Calculations on B₃N₂As [#155] (-0.75% (0001) biaxial strain) with GFN1-xTB (tight binding) (remark: doubtful: it relaxed to a cell whose proportions differ from the given one's by over 8%) yield a computed band-gap energy of 1.60 eV.
Calculations on In₂Ga₄TeS₃Se₂ [#8] with r2SCAN+D3(BJ) yield a computed band-gap energy of 1.47 eV.
Calculations on Ti₃Co₅ [#65] (ε_[001] = +0.5%, uniaxial) with DFT (PBEsol) yield a computed band-gap energy of 0.00 eV.
Calculations on lanthanum pyrosilicate [#227] with B3LYP yield a computed band-gap energy of 6.13 eV.
With HSE06 hybrid DFT, we obtain for FrCrTe₂ [#166] (using the FrCrSe₂ cell parameters) a computed band-gap energy of 0.83 eV.
With r2SCAN meta-GGA, we obtain for Cu3Au-type Mn₃Ge (-0.8% (111) biaxial strain) a computed band-gap energy of 0.00 eV. In experiments on unstrained Mn3Ge (phase not stated), the band gap is 0 eV (a metal, no gap).
With DFT-LDA, we obtain for C₈H₆BrN₃O₂ [#2] (under an applied pressure of 2 GPa) a computed band-gap energy of 2.54 eV.
Calculations on ψ-Au₃In₂ (+1.6% (101̄0) biaxial strain) with r2SCAN meta-GGA yield a computed band-gap energy of 0.00 eV.
Calculations on Pb2SeTe [Pmn21] with GW (G₀W₀@HSE06) yield a computed band-gap energy of 0.99 eV. In the lab, PbSe0.5Te0.5 (alloy, Fm-3m) shows a band gap of 0.3 eV (300 K, optical gap).
With HSE06+D3(BJ), we obtain for silicon ditelluride [#14] a computed band-gap energy of 1.38 eV.
With HSE12, we obtain for Pb₃Sn₂HgSe₆ [#12] (remark: doubtful) a computed band-gap energy of 0.69 eV.
Calculations on PtCu3Al6 [P3m1] (+2.4% biaxial strain in the (0001) plane, other dimensions held) with BEEF-vdW yield a computed band-gap energy of 0.00 eV.
With HSE06 hybrid DFT, we obtain for zinc-blende manganese monotelluride (+1.5% (111) biaxial strain) (remark: doubtful) a computed band-gap energy of 1.23 eV. When MnTe (zincblende, F-43m) is measured, the band gap is 3.2 eV (film, metastable, MBE-grown).
Calculations on Cs3ReO4 [I-42m] with r2SCAN meta-GGA yield a computed band-gap energy of 2.26 eV.
Calculations on CsRbCu2H4 [F-43m] with DFT-LDA yield a computed band-gap energy of 2.07 eV.
Calculations on ZrSnO₄ [#25] with r2SCAN meta-GGA yield a computed band-gap energy of 2.79 eV.
With HSE06 hybrid DFT, we obtain for Ni₄Au₃In₃ [#10] a computed band-gap energy of 0.00 eV.
Calculations on MnPtSeS3 [Cm] with PBEsol+DMFT yield a computed band-gap energy of 0.00 eV.
With AM05, we obtain for tetragonal rutile tin(IV) oxide (+1.5% (100) biaxial strain) a computed band-gap energy of 0.77 eV. When unstrained SnO2 (rutile, P42/mnm) is measured, the band gap is 3.59 eV.
Calculations on TiPtIn [#194] with HSE06 hybrid DFT yield a computed band-gap energy of 0.00 eV.
With vdW-DF3-opt2, we obtain for IrRh₂Pt₁₂ [#87] (under an applied pressure of 20 GPa) a computed band-gap energy of 0.00 eV.
With HSE06 hybrid DFT, we obtain for orthorhombic germanium(II) sulfide [#62] a computed band-gap energy of 1.73 eV. When it is measured, the band gap is 1.69 eV (orthorhombic layered, 80 K, optical absorption).
With optB88-vdW, we obtain for TiVGe4 [F222] (+1.6% biaxial strain in the (001) plane) a computed band-gap energy of 0.00 eV.
Calculations on C₁₀H₈N₂S [#2] (under an applied pressure of 1.5 GPa) with HISS yield a computed band-gap energy of 4.27 eV.